MgBeCd4Se2Te4 in No. 5
functional: DFT (PBEsol)
longitudinal speed of sound in a polycrystal: 3.547 km/s
transverse speed of sound in a polycrystal: 1.746 km/s
elastic Debye temperature: 189.0 K

InB4PSb2As2 in No. 1
functional: PET-OMAD-S (machine-learned potential)
longitudinal speed of sound in a polycrystal: 5.837 km/s
transverse speed of sound in a polycrystal: 3.465 km/s
elastic Debye temperature: 445.0 K

V6PtIn in No. 200
functional: MACE-MPA-0 (machine-learned potential)
longitudinal speed of sound in a polycrystal: 5.248 km/s
transverse speed of sound in a polycrystal: 2.623 km/s
elastic Debye temperature: 358.1 K

Cs2NaAlBr6 in No. 225
functional: PET-OMat-S (machine-learned potential)
longitudinal speed of sound in a polycrystal: 2.644 km/s
transverse speed of sound in a polycrystal: 1.492 km/s
elastic Debye temperature: 152.6 K

CsRbTe in No. 216
functional: PET-OMAD-S (machine-learned potential)
longitudinal speed of sound in a polycrystal: 2.220 km/s
transverse speed of sound in a polycrystal: 1.131 km/s
elastic Debye temperature: 100.2 K

Ta2Nb2Pt in No. 8
functional: HSE06 hybrid DFT
longitudinal speed of sound in a polycrystal: 4.697 km/s
transverse speed of sound in a polycrystal: 2.317 km/s
elastic Debye temperature: 300.2 K

LiZrRhSn in No. 216
functional: PET-MAD-S 1.6 (machine-learned potential)
longitudinal speed of sound in a polycrystal: 4.859 km/s
transverse speed of sound in a polycrystal: 2.525 km/s
elastic Debye temperature: 328.3 K

InGa3Sb3As in Pm
functional: MACE-MPA-0+D3(BJ) (machine-learned potential)
longitudinal speed of sound in a polycrystal: 4.016 km/s
transverse speed of sound in a polycrystal: 2.166 km/s
elastic Debye temperature: 235.4 K

Li4Ag4SeS3 in No. 8
functional: DFT (PBEsol)
longitudinal speed of sound in a polycrystal: 3.939 km/s
transverse speed of sound in a polycrystal: 1.984 km/s
elastic Debye temperature: 254.1 K

titanium nitride in No. 194
functional: r2SCAN meta-GGA
longitudinal speed of sound in a polycrystal: 9.079 km/s
transverse speed of sound in a polycrystal: 4.796 km/s
elastic Debye temperature: 713.8 K
expt.: TiN (B1, Fm-3m): Debye temperature 636 K (calorimetric, computed per mole of metal atoms only, low-temperature specific heat); TiN (Fm-3m): longitudinal speed of sound 9.4 km/s (Brillouin scattering), transverse speed of sound 5.72 km/s (Brillouin scattering)

CoPdSi in No. 216
functional: PET-OMat-S (machine-learned potential)
longitudinal speed of sound in a polycrystal: 5.621 km/s
transverse speed of sound in a polycrystal: 2.717 km/s
elastic Debye temperature: 378.1 K

GaAlB2N4 in Pm
functional: r2SCAN meta-GGA
longitudinal speed of sound in a polycrystal: 10.79 km/s
transverse speed of sound in a polycrystal: 6.424 km/s
elastic Debye temperature: 1049 K

RuAuZn2 in No. 225
functional: PET-MAD-S 1.6 (machine-learned potential)
longitudinal speed of sound in a polycrystal: 4.523 km/s
transverse speed of sound in a polycrystal: 2.229 km/s
elastic Debye temperature: 308.4 K

Mg3CdPt4In4 in No. 215
functional: DFT (PBEsol)
longitudinal speed of sound in a polycrystal: 3.526 km/s
transverse speed of sound in a polycrystal: 1.349 km/s
elastic Debye temperature: 165.2 K

half-Heusler MgPtSn
functional: PET-MAD-S 1.6 (machine-learned potential)
longitudinal speed of sound in a polycrystal: 3.607 km/s
transverse speed of sound in a polycrystal: 1.559 km/s
elastic Debye temperature: 189.9 K

K3SbTe4 in No. 217
functional: PET-OMat-S (machine-learned potential)
longitudinal speed of sound in a polycrystal: 2.029 km/s
transverse speed of sound in a polycrystal: 1.169 km/s
elastic Debye temperature: 112.6 K

W2Al2S5O3 in P1
functional: r2SCAN meta-GGA
longitudinal speed of sound in a polycrystal: 5.442 km/s
transverse speed of sound in a polycrystal: 2.910 km/s
elastic Debye temperature: 385.7 K

MnIrCoGe in No. 216
functional: PET-OMat-S (machine-learned potential)
longitudinal speed of sound in a polycrystal: 4.835 km/s
transverse speed of sound in a polycrystal: 2.396 km/s
elastic Debye temperature: 338.4 K

Nb2Ru3Al in Cmmm
functional: DFT (PBEsol)
longitudinal speed of sound in a polycrystal: 6.231 km/s
transverse speed of sound in a polycrystal: 3.157 km/s
elastic Debye temperature: 429.9 K

In2GaAlSb2P2 in No. 1
functional: PET-OMat-S+D3(BJ) (machine-learned potential)
longitudinal speed of sound in a polycrystal: 4.482 km/s
transverse speed of sound in a polycrystal: 2.475 km/s
elastic Debye temperature: 274.5 K

Mg3GeO in Pm-3m
functional: SevenNet-0 (machine-learned potential)
longitudinal speed of sound in a polycrystal: 6.380 km/s
transverse speed of sound in a polycrystal: 3.866 km/s
elastic Debye temperature: 515.0 K

TiNbMo2 in No. 225
functional: PET-OMAD-S (machine-learned potential)
longitudinal speed of sound in a polycrystal: 5.091 km/s
transverse speed of sound in a polycrystal: 2.008 km/s
elastic Debye temperature: 269.9 K

In4Ga2AlAsSb6 in No. 8
functional: DFT (PBEsol)
longitudinal speed of sound in a polycrystal: 3.841 km/s
transverse speed of sound in a polycrystal: 2.126 km/s
elastic Debye temperature: 224.5 K

Ba4SiGeS4Se4 in No. 6
functional: DFT (PBEsol)
longitudinal speed of sound in a polycrystal: 3.454 km/s
transverse speed of sound in a polycrystal: 1.927 km/s
elastic Debye temperature: 210.5 K

rock-salt cadmium oxide
functional: PET-OMAD-S (machine-learned potential)
longitudinal speed of sound in a polycrystal: 4.975 km/s
transverse speed of sound in a polycrystal: 2.439 km/s
elastic Debye temperature: 347.3 K
expt.: Debye temperature 255 K (NaCl structure, diffraction, neutral-atom scattering factors, X-ray Debye-Waller factors)

HfTaNb in No. 74
functional: DFT (PBEsol)
longitudinal speed of sound in a polycrystal: 3.993 km/s
transverse speed of sound in a polycrystal: 1.614 km/s
elastic Debye temperature: 202.8 K
expt.: HfTaNb (alloy, Im-3m): Debye temperature 189 K (calorimetric, relaxation calorimetry)

Ru4AlGa3 in No. 229
functional: r2SCAN meta-GGA
longitudinal speed of sound in a polycrystal: 6.141 km/s
transverse speed of sound in a polycrystal: 3.317 km/s
elastic Debye temperature: 463.6 K

MgHgS2 in No. 26
functional: DFT (PBEsol)
longitudinal speed of sound in a polycrystal: 4.000 km/s
transverse speed of sound in a polycrystal: 1.806 km/s
elastic Debye temperature: 210.4 K

TiNiCo4 in No. 216
functional: MACE-MPA-0 (machine-learned potential)
longitudinal speed of sound in a polycrystal: 6.343 km/s
transverse speed of sound in a polycrystal: 3.219 km/s
elastic Debye temperature: 469.3 K

Sr6SnSiNF in No. 216
functional: SG4
longitudinal speed of sound in a polycrystal: 4.460 km/s
transverse speed of sound in a polycrystal: 2.787 km/s
elastic Debye temperature: 305.0 K

Ti6PtAl in No. 200
functional: PET-MAD-S 1.6 (machine-learned potential)
longitudinal speed of sound in a polycrystal: 5.218 km/s
transverse speed of sound in a polycrystal: 2.507 km/s
elastic Debye temperature: 331.2 K

Ba2ZnIn3 in No. 8
functional: DFT (PBEsol)
longitudinal speed of sound in a polycrystal: 3.187 km/s
transverse speed of sound in a polycrystal: 1.876 km/s
elastic Debye temperature: 200.2 K